DFT results

Formula; Symmetry; Case; Method; Remark; Result; observed
ZrGeSeTe3; Cmc21; sheet, 2 layers; r2SCAN-L; -; ionization energy 4.9 eV; -
(1 0 0) IrBiS surface; Pca2₁, No. 29; film thickness 12.3 Å; rVV10; doubtful: it includes the strain energy of another functional's geometry; surface energy γ 1.1 J/m²; -
Ba₃Mn₃Zn₃Se₈S; Cm, No. 8; long dopant–dopant distance; DFT-HSE06; not the ground state; "theoretical largest gap near EF 2.065 eV; theoretical ε(lowest unoccupied) − ε(highest occupied) 2.065 eV; total magnetic moment per cell 30 Bohr magnetons; largest single-site spin moment (m_max) 4.665 Bohr magnetons; energy of the pair relative to the two isolated defects -0.096 eV"; -
Pt₇Ni₂; -; thin film exposing the (11-20) face, thickness ≈ 7 Å, indexed as {211} in the underlying cubic cell; DFT (LDA); -; magnetic moment per atom 0.3 Bohr magnetons per atom; -
Na2AgCl3; Immm; -; PET-MAD-S 1.6 (machine-learned potential); -; min. optical phonon freq. at Γ (imag. as negative) 62.85 cm^-1; -
FeCo5; P-3m1; (10-10) surface, 13.6 Å film; PET-OMat-S (machine-learned potential); doubtful: the cells may differ in a second way, such as a distortion that only some of them made, so their differences needn't come from the stated change; surface energy γ 2.1 J/m²; -
thallous telluride; P-3m1, No. 164; -; DFT-PBEsol; -; volume 34 Å^3/atom; Tl2Te (C2/c): volume 32.68 Å³/atom (293 K, diffraction)
ordered Mg₀.₄Zn₀.₆Se₀.₆Te₀.₄; Cm, No. 8; -; SCAN+rVV10; -; "theoretical largest gap near EF 1.834 eV; theoretical ε(lowest unoccupied) − ε(highest occupied) 1.834 eV"; -
CuIn₆Bi; P4/mmm, No. 123; -; DFT-r2SCAN; -; volume 25 Å^3/atom; -
Cd3HgTe4; I-42m; Sb substituting for Te, 1 in 16; DFT-PBEsol; -; substitution energy E_sub 1.3 eV; -
TiTa2NiAl8; Fmmm; -; SevenNet-0 (machine-learned potential); -; heat of formation -0.4 eV/atom; -
Ra₂AuInO₄; P4/mmm, No. 123; -; DFT-HSE06; -; "theoretical largest gap near EF 2.612 eV; theoretical ε(lowest unoccupied) − ε(highest occupied) 2.612 eV"; -
(0 0 1) SrHN surface; Cmcm, No. 63; film thickness 10.8 Å; DFT (LDA); doubtful: it includes the strain energy of another functional's geometry; surface energy γ 0.4 J/m²; -
SrCuSb; P63/mmc; (11-20) surface, 4.5 Å film; DFT-HSE06; -; ionization energy 4.2 eV; -
(1 1 0) Sc₃TiIr₄ surface; P4/mmm, No. 123; film thickness 4.4 Å; DFT-r2SCAN; -; surface energy γ 1.9 J/m²; -
Mg2CoBr6; P-31m; sheet, 1 layer; DFT-HSE06; -; ionization energy 7.9 eV; -